{"formula": "TiCoSi", "sg": "P6_3mc, hexagonal", "xc": "DFT (PBEsol)", "volume [Å³/atom]": 13}
{"formula": "δ′-NbN", "sg": "P63/mmc", "case": "+0.5% biaxial strain in the (11-20) plane", "xc": "PET-OMat-S (machine-learned potential)", "volume [Å³/atom]": 11, "lab value": "unstrained NbN (P63/mmc): volume 10.55 Å³/atom (diffraction)"}
{"formula": "MoPt2S6", "sg": "C2/m", "xc": "optB88-vdW", "net magnetic moment [μB/atom]": 0.2}
{"formula": "Sr4CdHgAs4", "sg": "Cm", "xc": "DFT (PBEsol)", "formation energy [eV/atom]": -0.9}